Ta2Nb2CN3 (P3m1), Bi substituting for Nb (next to 6 N), 25% Bi; DFT-PBE; density of states within about 0.4 eV of the Fermi level 0.425 states/eV per atom
orthorhombic Ag2GeS3 (Cmc21); DFT-HSE06; calculated smallest direct gap 1.716 eV; vs expt.: smallest direct gap 2.13 eV (powder, UV-vis diffuse reflectance)